Computed values

r²SCAN+rVV10 gives the zinc indium tin phosphide ZnIn2SnP4 (#121) an average volume per atom of 23.9 Å^3/atom.

HSE06 predicts that Sn3Si7 (Imm2) has a theoretical E_g of 0.00 eV.

r2SCAN gives the barium iridium oxide Ba2IrO4 (#139) a unit-cell parameter a of 4.011 Å, a c-axis length of 13.35 Å, a mass density of 8.208 g/cm^3, an average nearest-neighbor distance of 2.213 Å, a shortest bond length from Ba to its first coordination sphere of 2.679 Å and a distance from Ba to its farthest first-shell neighbor of 2.838 Å. As measured, it has a = 4.03, c = 13.333 Å (K2NiF4-type layered perovskite, tetragonal).

r2SCAN gives the magnesium tin selenide MgSn4Se5 (#166) (-0.5% biaxial strain in the (0001) plane) (remark: without LO-TO splitting) a highest phonon wavenumber at q = 0 (without LO–TO splitting) of 234 cm-1.